Calculated properties

formula, symmetry, system, method, remark, top optical phonon [cm⁻¹], measured
VTe2, "P-6m2, #187", on the lattice of MoTe2, rVV10, without LO-TO splitting, 282, -
BiVO4, I41/a, on the lattice of YVO4, HSE06 hybrid DFT, without LO-TO splitting, 890, "unstrained BiVO4 (C2/c): highest zone-centre phonon = 831 cm⁻¹ (295 K, Raman scattering)"